Calculated properties

compound  space group  system  functional  remark  result  measured
rhombohedral Rh  R-3m  -  DFT (r2SCAN)  -  volume per atom 13.8 Å^3/atom  Rh (Fm-3m): volume = 13.75 Å³/atom (diffraction)
tetragonal YPd6Al  P4/mmm  neutral H at an interstitial site, 32-atom cell  DFT (r2SCAN)  -  maximum displacement of a host atom from its unrelaxed position 0.038 angstrom  -
CaHf4Zn5  P4/mmm  (110) surface, 7.0 Å film  HSEsol  doubtful: it includes the strain energy of another functional's geometry  surface energy γ 1.65 J m-2  -
tetragonal ordered Mg0.5Zn0.5S  P-4m2  Cu-on-Mg substitution, 1 in 8  PET-OMat-S (machine-learned potential)  -  substitutional energy 2.76 eV  -
rhombohedral SnPS3  R-3  two-dimensional crystal, 2 layers  DFT (LDA)  -  direction-averaged hole mass mh (harmonic mean) 0.485 m_e  -
monoclinic Hf3SnS8  P2/m  vanadium-on-Hf substitution (site 1 of 2), 1 in 6  HSE06+D3(BJ)  -  substitutional energy 2.66 eV  -
tetragonal ordered In0.8Ga0.2P0.8As0.2  I-4m2  -  DFT (r2SCAN)  -  electron band mass 0.08 m_e  -
Al3B2P5  Imm2  -  WC  -  calculated bandgap 0.50 eV  -
Ti3Ir2Ge3  P-62m  (10-10) surface, 18.3 Å film  DFT (LDA)  -  average DOS within approximately ±0.2 eV of the Fermi level 0.794 states/eV per atom  -
monoclinic ordered InTe0.25Se0.375S0.375  Cm  -  MS1  -  direction-averaged hole mass mh (harmonic mean) 0.266 m_e  -
orthorhombic ordered Ba0.5Sr0.5Al  Cmcm  (110) surface plane, 13.1 Å film  WC  doubtful: it includes the strain energy of another functional's geometry  surface energy γ 0.65 J m-2  -
rhombohedral Ru2CoCu4Al  R3m  -  DFT-PBEsol  -  average DOS within approximately ±0.4 eV of the Fermi level 0.783 states/eV per atom; spin polarization near the Fermi level -14.64 %; max. atomic spin moment ms 1.589 Bohr magnetons  -
tetragonal NpOS  P4/nmm  (100) surface plane, 7.5 Å film  DFT (r2SCAN)  -  net magnetic moment μ 1.00 Bohr magnetons per atom  -
Ca2Ir3Si  R-3m  neutral Ir vacancy, 24-atom cell, from the pure elements  PET-OMat-S (machine-learned potential)  -  formation enthalpy 1.10 eV  -
rhombohedral Be2Zn3Se5  R3m  (11-20) surface plane, 7.7 Å film  vdW-DF2  -  ionisation energy 6.11 eV  -
monoclinic Ta3WS7Se  Cm  -  rVV10  -  average DOS within approximately ±0.4 eV of the Fermi level 0.525 states/eV per atom  -
orthorhombic Ba3SnCl2  Immm  (100) surface plane, 9.5 Å film  DFT (r2SCAN)  -  workfunction 2.23 eV  -
tetragonal TiNb  P4/nmm  (001) surface plane, 12.8 Å film  DFT-PBEsol  -  workfunction 3.45 eV  -
CaIrInGa2Al  Pmma  Na substituting for Ca, 1 in 4  hybrid DFT (HSE06)  -  average DOS within approximately ±0.4 eV of the Fermi level 0.248 states/eV per atom  -
Nb2B3  Cmcm  (001) surface, 6.2 Å film  PET-OMat-S (machine-learned potential)  -  surface energy γ 3.09 J m-2  -
rhombohedral Ag3CuCo2Sn2  R-3m  Zn-on-Cu substitution, 1 in 4  DFT (r2SCAN)  -  average DOS within approximately ±0.4 eV of the Fermi level 0.480 states/eV per atom  -
monoclinic Na2UO3  C2/m  (010) surface plane, 15.3 Å film  CHGNet 0.3.0 (machine-learned potential)  -  surface energy γ 0.80 J m-2  -
tetragonal Ru3IrCu2Al6  P4/mmm  neutral vacancy on the Al sublattice (next to 6 Al and 8 Ru), 48-atom cell, from the pure elements  SG4  doubtful: it includes the strain energy of another functional's geometry  formation enthalpy 4.86 eV  -
rhombohedral Ag5PdAl9  R3  -  r2SCAN+SOC  -  average DOS within approximately ±0.4 eV of the Fermi level 0.248 states/eV per atom  -